{"compound": "AlAs2B", "space_group": "#1", "method": "MS2", "computed max. energy gap near EF [eV]": 1.022, "computed ε(lowest unoccupied) − ε(highest occupied) [eV]": 1.022}
{"compound": "Al3AsP2", "space_group": "#4", "system": "C atom occupying a P lattice site (C_P) (site 2 of 2), 1 in every 16 substituted", "method": "HSE06", "computed max. energy gap near EF [eV]": 2.354, "computed ε(lowest unoccupied) − ε(highest occupied) [eV]": 0.000}
{"compound": "CdMgO4Zn2", "space_group": "#121", "system": "neutral Zn-on-Cd antisite (Zn_Cd), periodic cell with 32 atoms", "method": "LAK", "computed max. energy gap near EF [eV]": 1.591, "computed ε(lowest unoccupied) − ε(highest occupied) [eV]": 1.591}
{"compound": "Cs2H4Pt", "space_group": "#136", "method": "GW (G₀W₀@r²SCAN)", "computed max. energy gap near EF [eV]": 5.111, "computed ε(lowest unoccupied) − ε(highest occupied) [eV]": 5.111}
{"compound": "HgSTe2Zn2", "space_group": "#156", "method": "HSE06", "computed max. energy gap near EF [eV]": 0.482, "computed ε(lowest unoccupied) − ε(highest occupied) [eV]": 0.482}
{"compound": "chalcopyrite zinc tin arsenide", "system": "Mg atom occupying a Zn lattice site (Mg_Zn), 1 in every 8 substituted", "method": "r²SCAN+rVV10", "computed max. energy gap near EF [eV]": 0.418, "computed ε(lowest unoccupied) − ε(highest occupied) [eV]": 0.418, "experimental value": "undoped ZnSnAs2 (I-42d): band gap 0.73 eV"}
{"compound": "strontium orthostannate (Sr2SnO4)", "space_group": "#138", "system": "Ru atom occupying a Sn lattice site (Ru_Sn), 1 in every 4 substituted", "method": "DD-r²SCANH", "remark": "doubtful", "computed max. energy gap near EF [eV]": 3.503, "experimental value": "undoped Sr2SnO4 (Cmce): optical gap 4.6 eV (roughly, at an unstated temperature, by optical absorption)"}
{"compound": "Re2SSe3", "space_group": "#2", "method": "rVV10", "computed max. energy gap near EF [eV]": 0.963, "computed ε(lowest unoccupied) − ε(highest occupied) [eV]": 0.963}